First-principles data

According to HSEsol, Mg4AgP3 (space group Imm2) has a calculated minimum direct band gap of 1.23 eV, a calculated E_gap with SO coupling of 1.18 eV, a theoretical density of 3.02 g/cm3 and an E_compound − E_competing phases of 62 meV/atom.
At the HSE06 hybrid DFT level, GaCr3O6 (space group R3) shows a calculated minimum direct band gap of 4.57 eV, a theoretical density of 5.54 g/cm3 and an E_compound − E_competing phases of 19 meV/atom.
According to HSE06 hybrid DFT, K5AgO2S (space group P4/mmm) has a calculated minimum direct band gap of 3.00 eV and a calculated E_gap with SO coupling of 2.90 eV.
According to HSE06 hybrid DFT, pyrochlore Y2Pt2O7 has a calculated minimum direct band gap of 3.61 eV and a calculated E_gap with SO coupling of 3.08 eV.
According to HSE06 hybrid DFT, ordered Cd0.8Zn0.2O (space group R3m) has a calculated minimum direct band gap of 1.08 eV and a calculated E_gap with SO coupling of 1.07 eV. As measured, Cd0.8Zn0.2O (alloy, Fm-3m) has an optical gap of 2.52 eV (film, Optical gap).
At the HSE06 hybrid DFT level, BiMg2GaO6 (space group R3) shows a calculated minimum direct band gap of 3.51 eV, a theoretical density of 6.40 g/cm3 and an E_compound − E_competing phases of 34 meV/atom.
According to r2SCAN+D4, SbTeSe (space group P-1) has a calculated minimum direct band gap of 0.39 eV.
According to r2SCAN+U, YNiF5 (space group C2/c) has a calculated minimum direct band gap of 5.31 eV.
At the HSE06 hybrid DFT level, Mg6SeS5 (space group C2/m) shows a calculated minimum direct band gap of 3.62 eV and a calculated E_gap with SO coupling of 3.47 eV.
According to HSE06 hybrid DFT, AgAlSi3O8 (space group P-1) has a calculated minimum direct band gap of 5.04 eV, a calculated E_gap with SO coupling of 4.86 eV, a theoretical density of 3.33 g/cm3 and an E_compound − E_competing phases of 0 meV/atom.
At the HSEsol level, K3AlH6 (space group P21/c) shows a calculated minimum direct band gap of 4.01 eV, a theoretical density of 1.68 g/cm3 and an E_compound − E_competing phases of 12 meV/atom.
At the HSE06 hybrid DFT level, Sc2Te2S (space group R-3m) shows a calculated minimum direct band gap of 1.62 eV and a calculated E_gap with SO coupling of 0.37 eV.
According to HSE06 hybrid DFT, BaSiF6 (space group R-3m) has a calculated minimum direct band gap of 10.30 eV.
According to r2SCANh, ordered OsTe1.5Se0.5 (space group P21) has a calculated minimum direct band gap of 0.70 eV, a theoretical density of 11.11 g/cm3 and an E_compound − E_competing phases of 43 meV/atom.
At the r2SCAN meta-GGA level, lanthanum(III) tungstate (La2W3O12) (space group C2/c) shows a calculated minimum direct band gap of 4.36 eV.
According to HSE06 hybrid DFT, copper barium tin selenide (BaCu2SnSe4) (space group Ama2) has a calculated minimum direct band gap of 1.57 eV and a calculated E_gap with SO coupling of 1.50 eV. In experiments on it, the band gap is 1.72 eV (orthorhombic) and the band gap is 1.8 eV.
According to PBE0, CaPoO3 (space group R-3) has a calculated minimum direct band gap of 4.85 eV, a theoretical density of 6.33 g/cm3 and an E_compound − E_competing phases of -16 meV/atom.
At the HSE06 hybrid DFT level, Ba3ScHfZrO8F (space group P4mm) shows a calculated minimum direct band gap of 4.66 eV, a theoretical density of 6.61 g/cm3 and an E_compound − E_competing phases of 31 meV/atom.
At the HSE06 hybrid DFT level, GaAlO3 (space group P2/c) shows a calculated minimum direct band gap of 6.20 eV, a theoretical density of 5.31 g/cm3 and an E_compound − E_competing phases of 27 meV/atom. In experiments on GaAlO3 (alloy, R-3c), the band gap is 6.45 eV (film, XPS energy-loss onset).
According to HSE06 hybrid DFT, Cu2ThZrN2Se2 (space group Pmma) has a calculated minimum direct band gap of 1.56 eV, a calculated E_gap with SO coupling of 1.46 eV, a theoretical density of 7.74 g/cm3 and an E_compound − E_competing phases of 47 meV/atom.
At the HSE06 hybrid DFT level, MgSc8(SH)6Se2S8 (space group C2) shows a calculated minimum direct band gap of 2.61 eV and a calculated E_gap with SO coupling of 2.58 eV.
According to HSE06 hybrid DFT, In2Ga3AlAs6 (space group P1) has a calculated minimum direct band gap of 1.24 eV and a calculated E_gap with SO coupling of 1.13 eV.
According to HSE06 hybrid DFT, K3AgSn2O6 (space group P21) has a calculated minimum direct band gap of 2.62 eV and a calculated E_gap with SO coupling of 2.60 eV.
At the r2SCAN meta-GGA level, calcium scandate (CaSc2O4) (space group Cmcm) shows a calculated minimum direct band gap of 3.50 eV.